Computed values

Experimentally, F8IO2Sb (P21/c) has a = 5.72, b = 9.96, c = 12.56 Å (single crystal, single-crystal X-ray diffraction, on the paper's own axes).
Q: What does r²SCAN+D3(BJ) give for F8IO2Sb in P21/c, monoclinic (under 8 GPa)?
A: The unit-cell edge length a is 5.067 Å, the lattice constant b is 9.222 Å, the c is 11.56 Å, the density ρ is 5.392 g/cm3, the mean NN distance is 1.829 Å and the minimum first-shell distance around F is 1.813 Å.

Task: estimate the DFT (r2SCAN) result for Ir5Ni2Ge4 in P3m1.
Answer: density of states N(E) averaged over approximately EF ± 0.4 eV 0.538 states/eV per atom

Task: estimate the DFT (PBEsol) result for La5Nb2O12 in C2/m, monoclinic (uniaxially strained by +2.25% along [100], zero transverse strain).
Answer: density of states N(E) averaged over approximately EF ± 0.4 eV 0.106 states/eV per atom, E_strain 5.436 meV atom⁻¹ and longitudinal stress in uniaxial tension (+) or compression (−) 5.118 GPa

Q: What does DFT (PBEsol) give for As2Sc3Se in C2/m, monoclinic (Immm-ordered)?
A: The calculated bandgap energy is 0.0 eV.

Task: estimate the OFR2 result for Co6SiGe3 in Cm (remark: doubtful: the average over energy may be far from the value at the Fermi level itself, and can even change the other way).
Answer: density of states N(E) averaged over approximately EF ± 0.2 eV 0.422 states/eV per atom

Q: What does DFT (r2SCAN) give for ordered Cd0.5Zn0.5Te in P3m1, trigonal?
A: The density ρ is 5.634 g/cm3, the mean NN distance is 2.710 Å, the unit-cell edge length a is 4.462 Å, the c is 29.60 Å and the average distance from the Te site to its 4 nearest neighbors is 2.749 Å.

Task: estimate the DFT (r2SCAN) result for C3NbTa5 in P31m, trigonal (in the unit cell of Hf5NbC3).
Answer: density of states N(E) averaged over approximately EF ± 0.2 eV 0.293 states/eV per atom

Task: estimate the PET-MAD-S 1.6 (machine-learned potential) result for CaGe2Rh3 in P6/mmm, hexagonal (under uniaxial strain of -2% in the [0001] direction).
Answer: mean atomic volume 17 Å³ per atom

Q: What does r²SCAN+D3(BJ) give for bismuth disulfide in C2/m, monoclinic (under uniaxial strain of +1.6% in the [001] direction)?
A: The orientationally averaged effective hole mass (harmonic average) is 0.323 m_0, the E_strain is 0.696 meV atom⁻¹ and the longitudinal stress in uniaxial tension (+) or compression (−) is 0.637 GPa.

Task: estimate the DFT (PBEsol) result for CrOsRu4Ta6 in Immm, orthorhombic (under 3 GPa).
Answer: density of states N(E) averaged over approximately EF ± 0.4 eV 0.865 states/eV per atom

Task: estimate the hybrid DFT (HSE06) result for AsB2P in P-4m2, tetragonal.
Answer: bulk elastic modulus 159 GPa

Q: What does DFT-LDA give for PbCdSn2Se4 in P2 (remark: doubtful: it includes the strain energy of another functional's geometry)?
A: The E_form is -0.5 eV atom⁻¹.

Q: What does PET-MAD-S 1.6 (machine-learned potential) give for AsBaPd in P-6m2, hexagonal?
A: The bulk elastic modulus is 63 GPa.

Task: estimate the EAM (force field) result for Co3FeNi in P21/m, monoclinic.
Answer: mean atomic volume 11 Å³ per atom

Task: estimate the DFT-LDA result for CdMgO6Zn4 in P3, trigonal.
Answer: calculated minimum direct band gap 0.860 eV

Task: estimate the DFT (r2SCAN) result for Au6Mn5 in Immm, orthorhombic.
Answer: net magnetic moment μ 0.4 Bohr magnetons per atom

Q: What does CHGNet 0.3.0 (machine-learned potential) give for wurtzite zinc sulfide in P63mc, hexagonal (under biaxial strain of -3% in the (11-20) plane)?
A: The E_strain is 10.46 meV atom⁻¹ and the average of the two in-plane principal stresses (tension taken as positive) is -2.815 GPa.

Q: What does DFT (PBEsol) give for AsIn3Sb2 in Cm, monoclinic?
A: The calculated bandgap energy is 0.0 eV.

Q: What does MS2 give for HfSe4Te in C2/m, monoclinic?
A: The orientationally averaged effective hole mass (harmonic average) is 0.172 m_0.

Task: estimate the optPBE-vdW result for Ag2S3SeSnSr in P1, triclinic (remark: doubtful: the gap is so narrow that the bands may be crossed or inverted).
Answer: calculated minimum direct band gap 0.728 eV

Task: estimate the DFT (PBEsol) result for RbAsS3 in Immm (on the lattice of CsAsS3).
Answer: orientationally averaged effective hole mass (harmonic average) 1.062 m_0

Task: estimate the HSE12s result for Fe2Co7Ni3 in Cm.
Answer: density of states N(E) averaged over approximately EF ± 0.4 eV 0.222 states/eV per atom, spin polarization near the Fermi level -16.58 % and highest spin moment of any atom 3.330 μ_B

Task: estimate the rev-vdW-DF2 result for Mo2Se6Sn in Cm, monoclinic (under biaxial strain of -1.6% in the (001) plane).
Answer: mean atomic volume 22 Å³ per atom

Task: estimate the BEEF-vdW result for Mg2SnHg2S5 in R3m (at 4 GPa).
Answer: density of states N(E) averaged over approximately EF ± 0.2 eV 0.149 states/eV per atom

Q: What does LAK give for AsIn3Se4Zn in P1, triclinic (P1 ordering, 39% unlike pairs) (remark: doubtful: it includes the strain energy of another functional's geometry)?
A: The total energy with respect to the P1 configuration with 50% unlike-atom pairs is 9.925 meV atom⁻¹.

Q: What does SevenNet-l3i5 (machine-learned potential) give for Cs3KO6Rb2 in Imm2, orthorhombic (under biaxial strain of +2.4% in the (001) plane)?
A: The E_strain is 4.185 meV atom⁻¹ and the average of the two in-plane principal stresses (tension taken as positive) is 1.058 GPa.

Q: What does DFT (r2SCAN) give for Al7Mn2 in C2/m, monoclinic?
A: The density of states N(E) averaged over approximately EF ± 0.2 eV is 0.366 states/eV per atom, the spin polarization near the Fermi level is 7.62 % and the highest spin moment of any atom is 2.457 μ_B.

Task: estimate the TM result for FeMnNbSc in F-43m, cubic.
Answer: net magnetic moment μ 0.1 Bohr magnetons per atom

Q: What does r²SCAN+D3(BJ) give for C18H8N4O2 in P21/c, monoclinic (under 4 GPa)?
A: The longest H–X distance (X = first-shell neighbor) is 1.080 Å and the relative volume variation is -13.89 %.

Q: What does DFT (r2SCAN) give for Pb8SSe5Te2 in F222, orthorhombic?
A: The mean atomic volume is 30 Å³ per atom.

Q: What does DFT (PBEsol) give for Ag2CuSiTe4 in I-42m?
A: The density of states N(E) averaged over approximately EF ± 0.2 eV is 0.465 states/eV per atom.

Task: estimate the DFT (PBEsol) result for Pt2S8SnTi in C2/m, monoclinic.
Answer: calculated minimum direct band gap 0.630 eV